Computed values

Sn4S2TeSe [Pm]; rVV10; density: 5.319 g/cm³; mean distance to the nearest neighbour: 2.737 Å; lattice constant a: 4.697 Å; lattice constant b: 4.213 Å; lattice constant c: 11.76 Å; β of the conventional cell: 90.35 °
Ti<sub>2</sub>CuAl<sub>2</sub> [R3m, no. 160]; PBEsol; density: 4.576 g/cm³; mean distance to the nearest neighbour: 2.687 Å; lattice constant a: 2.857 Å; lattice constant c: 32.84 Å; mean distance from the Ti site to its 12 nearest neighbours: 2.811 Å
TiCrB<sub>3</sub> [Cmcm, no. 63]; PBEsol; density: 5.136 g/cm³; mean distance to the nearest neighbour: 1.935 Å; lattice constant a: 3.097 Å; lattice constant b: 18.53 Å; lattice constant c: 2.981 Å; mean distance from the Cr site to its 12 nearest neighbours: 2.310 Å
3C-silicon carbide [F-43m, no. 216], -1.2% uniaxial deformation along [001]; LDA; density: 3.304 g/cm³; mean distance to the nearest neighbour: 1.871 Å; shortest distance from Si to its first shell of neighbours: 1.871 Å; longest distance from Si to its first shell of neighbours: 1.871 Å; mean transverse strain: 0.323 % [observed: unstrained SiC (3C, F-43m): density 3.211 g/cm³]
SnSi<sub>7</sub> [R3, no. 146]; PBEsol; density: 3.394 g/cm³; mean distance to the nearest neighbour: 2.379 Å; lattice constant a: 9.643 Å; lattice constant c: 5.747 Å; mean distance from the Sn site to its 4 nearest neighbours: 2.612 Å
3R-niobium disulphide; PBE+D3(BJ); density: 4.700 g/cm³; mean distance to the nearest neighbour: 2.464 Å; lattice constant a: 3.300 Å; lattice constant c: 17.65 Å; mean distance from the Nb site to its 6 nearest neighbours: 2.465 Å [observed: density 4.4 g/cm³ (rhombohedral, 298 K), a = 3.33, c = 17.91 Å (rhombohedral)]
MgAg [R-3m]; PBEsol; density: 6.059 g/cm³; mean distance to the nearest neighbour: 2.878 Å; lattice constant a: 3.024 Å; lattice constant c: 13.72 Å; shortest distance from Ag to another atom: 2.878 Å [observed: MgAg (beta', Pm-3m): density 6.111 g/cm³ (single crystal, 77 K)]
rutile molybdenum dioxide; PBEsol; density: 6.314 g/cm³; mean distance to the nearest neighbour: 1.991 Å [observed: MoO2 (rutile-type): density 6.47 g/cm³]
BiMnO3 [Pm-3m]; rev-vdW-DF2; density: 8.910 g/cm³; mean distance to the nearest neighbour: 2.097 Å; lattice constant a: 3.874 Å; shortest distance from Bi to another atom: 2.739 Å [observed: BiMnO3 (perovskite): density 8.43 g/cm³ (from unit-cell volume)]
ZrVMo<sub>2</sub> [P2/m, no. 10]; PBEsol; density: 8.689 g/cm³; mean distance to the nearest neighbour: 2.661 Å; lattice constant a: 2.829 Å; lattice constant b: 4.316 Å; lattice constant c: 5.289 Å; β of the conventional cell: 98.66 °
Al<sub>3</sub>BP<sub>4</sub> [P-43m, no. 215]; PBE; density: 2.440 g/cm³; mean distance to the nearest neighbour: 2.178 Å; lattice constant a: 5.275 Å; mean distance from the P site to its first shell of neighbours: 2.064 Å
PtPdSi [F-43m, no. 216], biaxially strained by +1.5% in the (001) plane; PBEsol; density: 11.93 g/cm³; mean distance to the nearest neighbour: 2.461 Å; shortest distance from Pd to its first shell of neighbours: 2.461 Å; longest distance from Pd to its first shell of neighbours: 2.461 Å; strain normal to the (001) plane: -1.937 %
Cd<sub>3</sub>MgS<sub>2</sub>Se<sub>2</sub> [Cmm2, no. 35]; PBEsol; density: 4.693 g/cm³; mean distance to the nearest neighbour: 2.515 Å; lattice constant a: 8.358 Å; lattice constant b: 8.362 Å; lattice constant c: 5.910 Å; mean distance from the Mg site to its 4 nearest neighbours: 2.512 Å
ZnAl<sub>4</sub> [R-3m, no. 166]; PBE; density: 3.541 g/cm³; mean distance to the nearest neighbour: 2.822 Å; lattice constant a: 2.846 Å; lattice constant c: 34.75 Å; mean distance from the Zn site to its 12 nearest neighbours: 2.826 Å
Pd<sub>3</sub>Zn<sub>3</sub>As<sub>2</sub> [Pmm2, no. 25]; PBEsol; density: 9.216 g/cm³; mean distance to the nearest neighbour: 2.613 Å; lattice constant a: 4.556 Å; lattice constant b: 5.766 Å; lattice constant c: 4.563 Å; mean distance from the Pd site to its 12 nearest neighbours: 2.769 Å
SnSi<sub>3</sub>O<sub>8</sub> [C2, no. 5]; PBE; density: 2.800 g/cm³; mean distance to the nearest neighbour: 1.657 Å; lattice constant a: 7.329 Å; lattice constant b: 7.298 Å; lattice constant c: 7.339 Å; β of the conventional cell: 90.43 °
CdZnS<sub>2</sub> [P3m1, no. 156]; PBEsol; density: 4.601 g/cm³; mean distance to the nearest neighbour: 2.371 Å; lattice constant a: 3.932 Å; lattice constant c: 6.519 Å; mean distance from the S site to its 4 nearest neighbours: 2.423 Å
RuPtNiSi₆ [#44]; PBEsol; density: 6.652 g/cm³; mean distance to the nearest neighbour: 2.367 Å; lattice constant a: 3.888 Å; lattice constant b: 5.683 Å; lattice constant c: 11.83 Å; mean distance from the Pt site to its 8 nearest neighbours: 2.483 Å
Ge<sub>2</sub>BiGaS<sub>5</sub> [P3m1, no. 156]; rev-vdW-DF2; density: 5.079 g/cm³; mean distance to the nearest neighbour: 2.625 Å; lattice constant a: 3.800 Å; lattice constant c: 15.27 Å; mean distance from the S site to its first shell of neighbours: 2.698 Å
Cs<sub>2</sub>HgF<sub>4</sub> [I4/mmm, no. 139]; PBEsol; density: 5.819 g/cm³; mean distance to the nearest neighbour: 2.450 Å; lattice constant a: 4.647 Å; lattice constant c: 14.34 Å; mean distance from the Hg site to its 6 nearest neighbours: 2.296 Å [observed: a = 4.625 Å (single crystal, single-crystal diffraction)]
InGaNSb [Pmn21]; PBEsol; density: 6.916 g/cm³; mean distance to the nearest neighbour: 2.240 Å; lattice constant a: 3.230 Å; lattice constant b: 8.994 Å; lattice constant c: 5.295 Å; mean distance from the N site to its 4 nearest neighbours: 2.044 Å
LiGaSe<sub>2</sub> (LGSe) [P-6m2, no. 187]; PBE+D3(BJ); density: 4.062 g/cm³; mean distance to the nearest neighbour: 2.441 Å; lattice constant a: 3.716 Å [observed: LiGaSe2 (Pna21): density 4.24 g/cm³ (single crystal, calculated from X-ray cell)]
ScTaO<sub>4</sub> (scandium tantalate) [Cmmm, no. 65]; r²SCAN; density: 6.714 g/cm³; mean distance to the nearest neighbour: 2.000 Å; lattice constant a: 6.675 Å; lattice constant b: 6.870 Å; lattice constant c: 3.127 Å; mean distance from the Sc site to its 6 nearest neighbours: 2.108 Å
SrPbZr<sub>2</sub>O<sub>6</sub> [I4mm, no. 107]; PBE; density: 6.423 g/cm³; mean distance to the nearest neighbour: 2.165 Å; lattice constant a: 5.888 Å; lattice constant c: 8.549 Å; mean distance from the Zr site to its 5 nearest neighbours: 2.079 Å
TlBiBr<sub>4</sub> [Cmmm, no. 65]; PBEsol; density: 5.228 g/cm³; mean distance to the nearest neighbour: 2.902 Å; lattice constant a: 10.28 Å; lattice constant b: 10.55 Å; lattice constant c: 4.294 Å; mean distance from the Br site to its 3 nearest neighbours: 3.046 Å
Sr<sub>2</sub>ZrTiO<sub>6</sub> [I4/m, no. 87]; PBEsol; density: 5.340 g/cm³; mean distance to the nearest neighbour: 2.099 Å; lattice constant a: 5.619 Å; lattice constant c: 8.085 Å; shortest distance from Ti to another atom: 1.960 Å
MnCoNi [I4mm, no. 107]; PBEsol (remark: doubtful); density: 9.426 g/cm³; mean distance to the nearest neighbour: 2.381 Å; lattice constant a: 2.419 Å; lattice constant c: 10.39 Å; mean distance from the Mn site to its 12 nearest neighbours: 2.413 Å
cubic sodium selenoantimonate [I-43m, no. 217], biaxially strained by -2.4% in the (001) plane; PBE; density: 4.001 g/cm³; mean distance to the nearest neighbour: 2.729 Å; shortest distance from Sb to its first shell of neighbours: 2.519 Å; longest distance from Sb to its first shell of neighbours: 2.519 Å; strain normal to the (001) plane: 2.416 %
V<sub>2</sub>ZrSnH<sub>2</sub> [Pmm2, no. 25]; PBEsol; density: 7.238 g/cm³; mean distance to the nearest neighbour: 2.028 Å; lattice constant a: 3.960 Å; lattice constant b: 4.458 Å; lattice constant c: 4.079 Å; mean distance from the Zr site to its 12 nearest neighbours: 2.809 Å
NbSiC<sub>2</sub> [R3m, no. 160]; PBEsol; density: 4.960 g/cm³; mean distance to the nearest neighbour: 1.953 Å; lattice constant a: 3.184 Å; lattice constant c: 16.59 Å; mean distance from the Nb site to its 4 nearest neighbours: 2.074 Å
Hf<sub>5</sub>TiN<sub>6</sub> [C2/m, no. 12]; r²SCAN; density: 12.63 g/cm³; mean distance to the nearest neighbour: 2.231 Å; lattice constant a: 5.482 Å; lattice constant b: 9.508 Å; lattice constant c: 5.479 Å; β of the conventional cell: 109.4 °
MgMn<sub>2</sub>S<sub>4</sub> [Fd-3m, no. 227], -1.5% uniaxial deformation along [110]; LDA; density: 3.776 g/cm³; mean distance to the nearest neighbour: 2.305 Å; shortest distance from Mg to its first shell of neighbours: 2.362 Å; longest distance from Mg to its first shell of neighbours: 2.366 Å; mean transverse strain: 0.560 %